CrO2Sn [P63/mmc] was studied in PBEsol, where its average volume per atom equals 13.1 Å3/atom.
Within PBEsol, CdSb2Sr2 [Cmc21] (uniaxial strain ∥ [001]: +1%) is found to have an average volume per atom of 32.8 Å3/atom.
Within PBEsol, ordered LiTlS0.5Te1.5 [C2] is found to have an average volume per atom of 30.4 Å3/atom.
ordered Hf0.25Ti0.25Zr0.5S0.5Se1.5 [P1] was studied in r²SCAN+D3(BJ), where its average volume per atom equals 23.9 Å3/atom.
SiGeC2 [P-4m2] was studied in PET-OMAD-S (machine-learned potential), where its average volume per atom equals 11.1 Å3/atom.
Within GAM, pyrite-type magnesium peroxide is found to have an average volume per atom of 9.8 Å3/atom.
Within PBEsol, FeIr5 [Cmmm] is found to have an average volume per atom of 13.6 Å3/atom.
Li2WOF5 [Cm] was studied in HSE06, where its average volume per atom equals 10.8 Å3/atom.
Ti3Se4Te2 [P3m1] was studied in rVV10, where its average volume per atom equals 24.4 Å3/atom.
IrPY [P-62m] was studied in PET-OMat-S (machine-learned potential), where its average volume per atom equals 17.2 Å3/atom.
Within r2SCAN, HgN2 [C2/m] (remark: doubtful) is found to have an average volume per atom of 26.2 Å3/atom.
Within vdW-DF-cx, C3N3Nb4Ta2 [P3m1] is found to have an average volume per atom of 10.8 Å3/atom.
Within r2SCAN, Au3HfPdSc [Imm2] is found to have an average volume per atom of 17.9 Å3/atom.
Within SevenNet-0 (machine-learned potential), ScSnTe [P4/nmm] (biaxial ε∥ = -1%, (001) plane) is found to have an average volume per atom of 25.0 Å3/atom.
NaLuO2 [P63/mmc] (-2% uniaxial strain along [1-100]) was studied in r2SCAN, where its average volume per atom equals 13.1 Å3/atom.
Within OFR2, BaHfSb2 [R-3m] is found to have an average volume per atom of 31.2 Å3/atom.
When unstrained LaNbO4 (C2/c) is measured, the volume is 13.85 Å³/atom (diffraction). Within HISS, LaNbO4 [I41/a] (+0.8% biaxial strain in the (001) plane) is found to have an average volume per atom of 14.1 Å3/atom.
CePd2Sb2Zr [P-3m1] was studied in HSE06 (remark: not the ground state), where its average volume per atom equals 22.1 Å3/atom.
BCa3O3P [P63/mmc] was studied in SCAN+rVV10, where its average volume per atom equals 16.3 Å3/atom.
Within PBEsol, Co2EuGe2 [I4/mmm] is found to have an average volume per atom of 15.9 Å3/atom.
HfMnPdRh [F-43m] was studied in r2SCAN, where its average volume per atom equals 16.2 Å3/atom.
Within r2SCAN, Al3NAs2 [Imm2] is found to have an average volume per atom of 17.8 Å3/atom.
ordered Mg0.25Hg0.25Zn0.5Te [P3m1] (biaxial ε∥ = -2%, (0001) plane) was studied in r2SCAN, where its average volume per atom equals 30.7 Å3/atom.
ordered Sc0.25Al0.75N [R3m] was studied in r2SCAN, where its average volume per atom equals 11.4 Å3/atom.